Formula; Symmetry; Case; Functional; Remark; Result; measured
Mo2S5Ta2Te3; No. 8; chlorine at the sulfur position (ClS) (site 3 of 5), site fraction 1/10; vdW-DF-C09; doubtful: it includes the strain energy of another functional's geometry; ΔE_sub -0.34 eV; -
NbO4V; No. 44; (100) face, d_slab = 6.0 Å; r²SCAN+rVV10; doubtful: it includes the strain energy of another functional's geometry; surface energy γ 0.59 J/m^2; -
willemite-II trisilicon tetranitride; -; neutral oxygen interstitial defect (O_i), 28-atom supercell, N-rich conditions; PBE; doubtful: it includes the strain energy of another functional's geometry; formation energy E_f 2.41 eV; -
Cl4Cs2InLi; No. 99; sulfur at the chlorine position (SCl) (next to 1 Li), site fraction 1/16; SCAN; -; "net spin magnetic moment per cell 1 μB; largest local magnetic moment (spin contribution) 0.511 μB"; -
Hf2N6Ta3Zr; No. 156; -; LDA; -; average DOS within approximately ±0.4 eV of the Fermi level 0.298 states/eV per atom; -
InGa2AsSb2; P3m1; Se substituting for Sb (next to 1 Ga and 3 In), 1 in 8; r²SCAN; -; "unit-cell parameter a 4.329 Å; unit-cell parameter c 10.62 Å; average nearest-neighbor distance at the 4-coordinate dopant site 2.708 Å; change in cell volume per atom -0.520 %"; -
MoS8TaW2; No. 25; -; PBE+D3(BJ); -; "average DOS within approximately ±0.4 eV of the Fermi level 0.217 states/eV per atom; Voigt–Reuss–Hill shear modulus 43.41 GPa; Hill Young's modulus EH 105.9 GPa; Poisson's ratio (Voigt–Reuss–Hill average) 0.220"; -
TiCoSi; P-62m; -; PBE; -; average DOS within approximately ±0.4 eV of the Fermi level 0.741 states/eV per atom; -
2H-molybdenum(IV) telluride; No. 194; two-dimensional crystal, 3-layer stack; LDA; -; electron affinity 4.21 eV; MoTe2 (P63/mmc): electron affinity = 4.14 eV (film, 5.6 nm, UPS valence edge combined with the Tauc gap)
CaO2Sn; No. 99; -; PBEsol; -; V/N 17.5 Å3/atom; -
I5Pb2Rb; No. 140; selenium at the iodine position (SeI) (4-fold site), with 10% selenium; PBE; -; "net spin magnetic moment per cell 1 μB; largest local magnetic moment (spin contribution) 0.318 μB"; -
BiGeSbTe4; No. 6; two-dimensional crystal, 1-layer; rev-vdW-DF2; doubtful; electron affinity 5.01 eV; -